## La2Mn3CoGe4 (C222)
PET-OMat-S (machine-learned potential) results
energy of formation: -0.50 eV per atom

## MgIn3 (Pm-3m)
HSE06 results
density of states within about 0.2 eV of the Fermi level: 0.330 states/eV per atom
mean Fermi velocity: 14.95 10⁵ m/s

## MgPdGa (P6̄m2)
LDA results
density of states within about 0.2 eV of the Fermi level: 0.275 states/eV per atom
mean Fermi velocity: 9.121 10⁵ m/s

## Nb₄AsP₃ (C2)
HSE06 results
density of states within about 0.2 eV of the Fermi level: 0.081 states/eV per atom
shear modulus (Hill average): 115.0 GPa
Young's modulus (Hill average): 290.0 GPa
Poisson's ratio (Hill average): 0.261
longitudinal speed of sound in a polycrystal: 7.135 km/s
transverse speed of sound in a polycrystal: 4.059 km/s

## LiLuC₂O₆ (R3̄)
PBEsol results
mean electronic relative permittivity: 3.068
long-wavelength refractive index (mean over directions): 1.752
birefringence (extraordinary less ordinary index): -0.239

## YbMn₂Sb₂ (P3̄m1)
MACE-MPA-0 (machine-learned potential) results
volume: 25.3 Å³ per atom
experiment: volume = 26.35 Å³/atom (diffraction)

## Ti₂VMoC₄ (R3m)
r²SCAN results
density of states within about 0.2 eV of the Fermi level: 0.444 states/eV per atom

## MoVN₂ (P6̄)
HSE06 results
remark: doubtful: it includes the strain energy of another functional's geometry
energy of formation: -0.81 eV per atom

## KBa2BiO5 (Immm), -3% biaxial strain in the (010) plane, other dimensions held
HSE06 results
computed smallest direct gap: 3.354 eV

## Zn₄S₃Te (R3m)
LDA results
remark: doubtful: the gap is so narrow that the bands may be crossed or inverted
computed band gap: 0.06 eV

## Ag2ZnHfTe4 (I-42m)
PET-MAD-S 1.6 (machine-learned potential) results
elastic constant C44: 8.92 GPa
Poisson's ratio (Hill average): 0.423
longitudinal speed of sound in a polycrystal: 2.995 km/s
transverse speed of sound in a polycrystal: 1.094 km/s
elastic Debye temperature: 116.5 K

## LiHfIrGe (F4̄3m)
PET-MAD-S 1.6 (machine-learned potential) results
volume: 15.2 Å³ per atom

## TiIrRhAl (I4̄m2)
PET-OMat-S (machine-learned potential) results
lowest optical phonon at the zone centre (negative if imaginary): 128.5 cm⁻¹

## BaPbS₂ (Pm)
HSE06 results
computed smallest direct gap: 1.811 eV

## Mg₂ZnS₃ (P6₃/mcm)
r²SCAN results
remark: without LO-TO splitting
top optical phonon: 373 cm⁻¹

## Ir₇Rh (Fm3̄m)
MS2 results
volume: 13.9 Å³ per atom

## Li₄S₃OH₄ (Pm)
MACE-MPA-0 (machine-learned potential) results
energy of formation: -1.00 eV per atom

## CrMo₂Pt₆Zn₃ (Cmmm)
BLYP results
remark: not the ground state; doubtful: it includes the strain energy of another functional's geometry
energy of formation: -0.34 eV per atom

## Y₂GaAl (Fm3̄m)
MS-B86bl results
energy of formation: -0.51 eV per atom

## MgLa₂TlN (P4/mmm)
PBEsol results
density of states within about 0.2 eV of the Fermi level: 0.366 states/eV per atom
shear modulus (Hill average): 44.72 GPa
Young's modulus (Hill average): 111.6 GPa
elastic constant C11: 153.8 GPa
elastic constant C12: 26.07 GPa
elastic constant C13: 53.12 GPa

## Ba₂TiFeO₆ (Fm3̄m)
r²SCAN results
remark: doubtful
lowest optical phonon at the zone centre (negative if imaginary): -66.61 cm⁻¹

## WAu3 (P63/mmc)
HSE06 results
density of states within about 0.2 eV of the Fermi level: 0.518 states/eV per atom

## CsTlBr₂ (R3̄m)
HSE06+BSE results
binding energy of the lowest direct exciton: 0.599 eV
energy of the lowest bright exciton: 3.700 eV
refractive index at 589 nm with excitons: 2.092

## Ba3CaSe4 (P4/mmm)
PBEsol results
static permittivity: 22.1

## NaSbO2 (C2/c)
PBEsol results
remark: doubtful
static permittivity: 16.3

## InAl₃P₂SbAs (Amm2)
PET-MAD-S 1.6 (machine-learned potential) results
volume: 24.4 Å³ per atom

## B₃PAsSb (P3m1), -0.75% biaxial strain in the (0001) plane
HSE06 results
volume: 14.1 Å³ per atom

## GaBrI2 (P-1), at 4 GPa
LDA results
volume: 28.8 Å³ per atom

## ScTi5 (P-62m)
RPA@r2SCAN results
energy of formation: 0.03 eV per atom

## Cs₂BaCd₂Se₄ (C2/m), +1.2% uniaxial strain along [100]
r²SCAN results
remark: without LO-TO splitting
top optical phonon: 193 cm⁻¹

## NiPtF6 (R-3), +0.75% biaxial strain in the (10-10) plane
B1WC results
net moment: 0.25 μB per atom
experiment: unstrained NiPtF6 (LiSbF6 type, R-3): saturation moment per atom = 0.136 μB (4.2 K, magnetization vs 1/H)

## ScPdAg (Cmcm)
HSE12s results
density of states within about 0.2 eV of the Fermi level: 0.360 states/eV per atom